crystal	symmetry	case	theory	calculated Eg [eV]	experimental value
K3Ca2F7	I4/mmm	-	PBE0	8.88	-
orthorhombic ordered In0.4Ga0.6N	Imm2, no. 44	-	rev-vdW-DF2	0.47	In0.4Ga0.6N (alloy, P63mc): band gap = 2.05 eV (film, optical transmission)
orthorhombic TiSiO4	Cmmm, no. 65	pressure: 20 GPa	PBE0	3.48	-
trigonal ScInW2O8	P-3m1, no. 164	-	evGW0@r2SCAN	7.13	-
trigonal Zr3S4Se2	P3m1, no. 156	-	HISS+SOC	1.49	-
ZrTiGe2O8	Immm	at 10 GPa	DFT-LDA	1.43	-
monoclinic LaHgHfSb3	P21/m, no. 11	-	HSE06 hybrid DFT	0.00	-
Hg2MgSeTe2	Cm	-	HSEsol	0.72	-